Compound	Space group	System	observed	Method	V/N [Å³ per atom]
silicon dioxide (SiO2)	P6222	-	volume 13.23 Å³/atom (diffraction)	MACE-MPA-0 (machine-learned potential)	14.0
Hf5CuSn3	P63/mcm	+2.4% uniaxial strain along [0001]	-	PET-MAD-S 1.6 (machine-learned potential)	20.6
Ge2As2STe4	R3m	under biaxial strain of -1% in the (0001) plane	-	rev-vdW-DF2	26.4
tetragonal Nb4N3	-	-	-	PET-OMat-S (machine-learned potential)	12.2